[DFT-PBEsol] tetragonal lead titanate in P4mm, no. 99, +2.4% equibiaxial strain in (100): V/N = 13 Å³ per atom; vs experimental value: unstrained PbTiO3 (P4mm): volume 12.63 Å³/atom (diffraction)
[DFT-PBE] La2ScAlO6 in P4/mmm, at 4 GPa: V/N = 12 Å³ per atom
[DFT-PBEsol] GaInNAs in R3m, no. 160: V/N = 19 Å³ per atom
[rigid-ion Morse (force field)] MgZnO2 in P3m1, -3% biaxial strain in the (10-10) plane: V/N = 9 Å³ per atom
[DFT-PBEsol] Nb2TaN3 in C2/m, no. 12: V/N = 11 Å³ per atom
[rev-vdW-DF2] SnWS4 in P2/m, at 3 GPa: V/N = 20 Å³ per atom
[DFT-PBE] palladium(II) fluoride (PdF2) in I41/amd, no. 141: V/N = 16 Å³ per atom; vs experimental value: PdF2 (P42/mnm): volume 13.64 Å³/atom (diffraction)
[DFT-r2SCAN] Au2Th in P6/mmm, no. 191, pressure: 1.5 GPa: V/N = 22 Å³ per atom; vs experimental value: Au2Th (P6/mmm) at ambient pressure: volume 22.25 Å³/atom (diffraction)
[PBE+U] La4FeCoO8 in Cmmm: V/N = 14 Å³ per atom
[DFT-PBE] CrFe3O6 in R3, +2% biaxial strain in the (0001) plane: V/N = 10 Å³ per atom
[PET-MAD-S 1.6 (machine-learned potential)] CdAu2Pt4Li in Pmmm, no. 47: V/N = 16 Å³ per atom
[SevenNet-l3i5 (machine-learned potential)] Zn2NdSi2 in I4/mmm, no. 139, pressure: 4 GPa: V/N = 18 Å³ per atom
[PET-MAD-S 1.6 (machine-learned potential)] GaAl5As6 in P31m, no. 157: V/N = 23 Å³ per atom
[PET-OMAD-S (machine-learned potential)] SbPbS2 in P63/mmc, no. 194: V/N = 26 Å³ per atom
[DFT-PBEsol] GaInSe2 in I222, no. 23, [010] axis strained uniaxially by -0.5%: V/N = 24 Å³ per atom
[DFT-PBE] germanium disulfide (GeS2) in P42/mnm, no. 136: V/N = 21 Å³ per atom; vs experimental value: GeS2 (I-42d): volume 22.88 Å³/atom (diffraction)